DFT results

Task: estimate the GGA-PBEsol result for the (0001) surface of Sr3CrN3 (strontium chromium nitride) (P63/m) (7.9 Å thick) (remark: doubtful: it includes the strain energy of another functional's geometry).
Answer: surface energy per unit area 0.74 J/m²

Q: What does GGA-PBE give for ScInGe2O7 (C2)?
A: The relative permittivity εr (electronic contribution, averaged over directions) is 3.913 and the directionally averaged long-wavelength refractive index is 1.978.

Q: What does GGA-PBE give for a (010) film of CsRbAu2Se2 (cesium rubidium gold selenide) (approximately 11 Å thick, indexed in the ordered unit cell, with Ag on the outermost Rb sites)?
A: The EA is 3.55 eV.

Task: estimate the GGA-PBEsol result for the (010) surface of intermetallic Mn3Pd2Au (Cmmm) (6.0 Å thick).
Answer: net spin moment 2.25 μB/atom

Task: estimate the GGA-PBEsol result for FeNiB2 (iron nickel boride) (Amm2).
Answer: cell volume per atom 7.8 Å³/atom

Q: What does PET-OMAD-S (machine-learned potential) give for In2Ga2AlP2As3 (Cm)?
A: The bulk modulus B0 is 65 GPa.

As measured, Cu2SnS3 (Cc) has an ionisation energy of 5.18 eV (powder, photoemission yield spectroscopy).
Task: estimate the RPBE result for the (010) surface of Cu2SnS3 (Cc) (17.5 Å film).
Answer: ionisation energy 4.76 eV

Task: estimate the AM05 result for Hf3NbC4 (hafnium niobium carbide) (R-3m).
Answer: mean density of states in a window of roughly ±0.4 eV centred on EF 0.231 states/eV per atom